Zr₅Sc₂Li₂N₈ [P3m1]
functional: DFT-r2SCAN
crystal density: 5.79 g/cm3
decomposition energy (negative if stable): 31 meV atom⁻¹
cohesive energy Ec: 6.39 eV/atom
electronic DOS g(EF): 0.18 per eV per atom

La3Mg3Ni2Zn [P-62m], (11-20) surface, no spin
functional: DFT-r2SCAN
γ_surf: 0.91 J/m^2

CuTmO₂ [P6₃/mmc]
functional: DFT-HSE06
remark: 4f levels left out
computed band gap Eg: 3.97 eV

PbBe4TiO7 [P63mc]
functional: DFT-r2SCAN
volume per atom: 8.8 Å³ per atom

Sr3N2H4 [R-3m]
functional: r2SCAN+rVV10
crystal density: 3.75 g/cm3
decomposition energy (negative if stable): 42 meV atom⁻¹
cohesive energy Ec: 3.51 eV/atom

schafarzikite-type ZnSb₂O₄
functional: DFT-r2SCAN
volume per atom: 15.6 Å³ per atom
experimental value: volume 15.28 Å³/atom (diffraction)

FeCo47Si23B [Pm]
functional: DFT-r2SCAN
magnetic moment: 0.55 Bohr magnetons per atom

TaCaN₂ [Fd3̄m], compare: mixture
functional: RPBE against the same mixture relaxed again
RPBE reaction energy for formation from the competing phases: 85 meV atom⁻¹

Ca5LaCu16Al7 [I4mm], interstitial H
functional: DFT-r2SCAN
interstitial hydrogen binding energy: 1.29 eV
V(host + one H atom) − V(host): -5.7 Å³
change in total magnetic moment of the cell on adding one H atom: 0.00 Bohr magnetons

bixbyite In₂O₃ [Ia3̄]
functional: r2SCAN+U
crystal density: 7.04 g/cm3
experimental value: density 7.179 g/cm³ (D5_3)

Al₂O₃ [P6₃/mmc]
functional: DFT-HSE06
computed Eg^dir: 6.23 eV
experimental value: Al2O3 (α, R-3c): band gap 8.8 eV (direct)

Rh₃Ga₅Bi₄O₁₈ [P2]
functional: DFT-r2SCAN
bulk modulus B: 104 GPa